{"formula": "SnGe2Si5", "sg": "R-3m", "case": "temperature: 300", "xc": "HSE06", "remark": "k-mesh untested", "mean phonon thermal conductivity κph at 300 K for isotopically pure material (Boltzmann transport, HSE06) [W m⁻¹ K⁻¹]": 41.41}
{"formula": "Nb12SnGe3", "sg": "R-3c", "case": "(13-41) face", "xc": "r2SCAN", "specific surface energy [J/m²]": 2.12}
{"formula": "lepidocrocite (iron oxyhydroxide)", "sg": "Cmc2_1", "xc": "r2SCAN+rVV10", "bulk elastic modulus [GPa]": 100, "experiment": "FeO(OH) (Pnma): bulk modulus = 112.3 GPa (powder, energy-dispersive XRD in a multi-anvil press to 7.5 GPa)"}
{"formula": "MgBeSi2As4", "sg": "I-4", "case": "(100) face", "xc": "r2SCAN", "specific surface energy [J/m²]": 0.78}
{"formula": "CuAlOSe", "sg": "P4/nmm", "xc": "r2SCAN, for the best-conducting or the mean polarisation", "remark": "above a zero of ε1 at 0.61 eV that is too damped to count", "energy of the lowest-lying plasmon mode for the most conducting or the mean polarization [eV]": 12.46}
{"formula": "TaBeB", "sg": "P-6m2", "case": "(11-22) surface", "xc": "r2SCAN", "specific surface energy [J/m²]": 3.78}
{"formula": "Ta7O16(BO3)", "sg": "Pm", "xc": "HSE06", "net spin moment [μ_B/atom]": 0.00}
{"formula": "Pb3SbF9", "sg": "P4/nmm", "xc": "r2SCAN+rVV10", "remark": "without LO-TO splitting", "top zone-centre optical mode [cm⁻¹]": 499}
{"formula": "Ag2Au3Ga", "sg": "C2/c", "xc": "r2SCAN", "spin polarization of the current (negative for minority spin) [%]": 0.00, "ωp,min over all directions [eV]": 6.53, "intraband plasma frequency maximised over crystal directions [eV]": 6.92, "bulk resistivity times mean free path, ρ0λ [10⁻¹⁶ Ω m²]": 12.2, "ρλ along the best axis [10⁻¹⁶ Ω m²]": 11.6, "resistivity × electron MFP, worst axis [10⁻¹⁶ Ω m²]": 12.7}
{"formula": "ZnGeAs2 (zinc germanium arsenide)", "sg": "Pbam", "xc": "r2SCAN+rVV10", "density ρ [g/cc]": 5.23, "decomposition energy ΔEd (compound minus competing phases) [meV/atom]": 72, "cohesive energy per atom [eV per atom]": 3.11, "total density of states (TDOS) at EF [per eV per atom]": 0.00, "experiment": "ZnGeAs2 (chalcopyrite, I-42d): density = 5.32 g/cm³"}
{"formula": "Zr3N2", "sg": "Pnma", "xc": "r2SCAN, for the best-conducting or the mean polarisation", "remark": "above a zero of ε1 at 0.65 eV that is too damped to count", "energy of the lowest-lying plasmon mode for the most conducting or the mean polarization [eV]": 14.57}
{"formula": "CaSO4 (calcium sulfate)", "sg": "I-42m", "xc": "r2SCAN+rVV10", "atomic volume [Å³ per atom]": 12.3, "experiment": "CaSO4 (Cmcm): volume = 12.72 Å³/atom (diffraction)"}
{"formula": "NaBa7Fe2Ti3Nb3O24", "sg": "R3m", "xc": "PBEsol+U", "largest e33 over all crystal orientations [C/m²]": 6.64, "largest d33 over all crystal orientations [pC/N]": 38.6, "highest longitudinal piezoelectric g constant [mV m/N]": 31.0, "maximum shear-mode piezoelectric charge coefficient [pC/N]": 71.4, "hydrostatic piezoelectric strain constant [pC/N]": 25.8, "maximum thickness-extensional electromechanical coupling k_t² [%]": 16.3}
{"formula": "LuBiO3", "sg": "R-3", "case": "carriers: electrons", "xc": "PBEsol, with the gap widened to HSE06's", "electronic part of the relative permittivity after widening the bandgap to that of HSE06": 4.7, "total (electronic + ionic) dielectric constant with the gap shifted to that of HSE06": 23.8}
{"formula": "Lu4Bi3", "sg": "I-43d", "xc": "r2SCAN+rVV10", "density ρ [g/cc]": 11.44, "decomposition energy ΔEd (compound minus competing phases) [meV/atom]": 79, "cohesive energy per atom [eV per atom]": 4.41, "total density of states (TDOS) at EF [per eV per atom]": 0.47}
{"formula": "LiAgCl2", "sg": "R-3m", "xc": "r2SCAN+rVV10", "ΔHf [eV per atom]": -1.38}
{"formula": "Hf3BN2", "sg": "Immm", "xc": "r2SCAN", "G [GPa]": 181, "Young's modulus (Y) [GPa]": 434}
{"formula": "YMg2", "sg": "Fd-3m", "xc": "r2SCAN", "spin polarization of the current (negative for minority spin) [%]": 0.00, "ωp,min over all directions [eV]": 3.77, "intraband plasma frequency maximised over crystal directions [eV]": 3.77, "bulk resistivity times mean free path, ρ0λ [10⁻¹⁶ Ω m²]": 13.6, "ρλ along the best axis [10⁻¹⁶ Ω m²]": 13.6, "resistivity × electron MFP, worst axis [10⁻¹⁶ Ω m²]": 13.6}
{"formula": "As2SeS2", "sg": "P2_1/c", "xc": "HSE06+D3", "remark": "relaxed again to a volume 8% smaller than its try's", "highest zone-centre vibrational wavenumber from HSE06, excluding the LO shift [cm⁻¹]": 402, "absolute Raman efficiency of the dominant line in the 150 to 450 cm⁻¹ window at the HSE06 level [10⁻⁹ per cm and steradian]": 6611.9, "fraction of the full spectrum's integrated Raman intensity due to the strongest line from 150 to 450 cm⁻¹, calculated with HSE06 [%]": 29, "HSE06 differential Raman cross section per unit volume summed over all non-LO lines between 150 and 450 cm⁻¹ [10⁻⁹ per cm and steradian]": 19110.1, "HSE06 frequency of the most intense Raman mode in the 150–450 cm⁻¹ range [cm⁻¹]": 262}
{"formula": "KBe4AlAs2P2", "sg": "I-4m2", "case": "temperature: 300", "xc": "Boltzmann equation in PET-MAD, on a structure that the potential relaxed and DFT didn't", "relative weight of the Wigner coherence term in κ_lat at 300 K (BTE with an ML interatomic potential) [%]": 4.94, "four-phonon scattering fraction for heat-carrying phonons at 300 K (BTE, MLIP) [%]": 15.4, "phonon MFP at 50% of cumulative κL at 300 K from the Boltzmann transport equation with an MLIP [nm]": 16.3, "a-axis lattice thermal conductivity at 300 K (BTE, machine-learned potential) [W m⁻¹ K⁻¹]": 7.76, "bb component of the lattice thermal conductivity tensor at 300 K (BTE with MLIP force constants) [W m⁻¹ K⁻¹]": 7.76, "κL,c(300 K) from MLIP + phonon BTE [W m⁻¹ K⁻¹]": 1.57}
{"formula": "Na2CS3 (sodium trithiocarbonate)", "sg": "C2/c", "case": "(10-2) face", "xc": "r2SCAN", "specific surface energy [J/m²]": 0.11}
{"formula": "DyAs", "sg": "Fm-3m", "xc": "PBEsol", "atomic volume [Å³ per atom]": 23.5, "experiment": "volume = 24.14 Å³/atom (diffraction)"}
{"formula": "Ti4MoAl", "sg": "P3m1", "xc": "r2SCAN", "ΔHf [eV per atom]": -0.20}
{"formula": "Ca2Mo2C3", "sg": "C2/m", "case": "spin-orbit: if heavy", "xc": "r2SCAN with the coupling to phonons", "electronic heat capacity coefficient calculated with r2SCAN, after any correction for spin-orbit interaction [mJ/(mol K²)]": 10.11}